At the r²SCAN+rVV10 level, SnSb2Te4 in R-3m, No. 166 shows a shear modulus of 23 GPa and a Young's modulus of 56 GPa.
According to DFT-HSE06, Rb2ZrF6 in P-3m1, No. 164 has a computed band gap of 9.13 eV.
According to DFT-r2SCAN, TiNbPd in Pnma has a volume of 16.6 Å³/atom.
According to DFT-r2SCAN, Mn2NiAu2 in I4/mmm has a volume of 15.1 Å³/atom.
According to DFT-r2SCAN, D019 MoCo3 has a volume of 11.5 Å³/atom. As measured, it has a volume of 11.69 Å³/atom (diffraction).
At the DFT-r2SCAN level, W2Co3Ni3 in P63/mmc shows a shear modulus of 131 GPa and a Young's modulus of 340 GPa.
According to DFT-r2SCAN, YMgB8 in Pmc2_1, No. 26 has a density of 3.34 g/cm³, an energy above competing phases of 62 meV/atom, a cohesive energy of 5.89 eV/atom and a states at Fermi level of 0.12 per eV per atom.
At the r²SCAN+U level, Sm2MnFeO6 in P21/c shows an energy of formation of -2.91 eV/atom.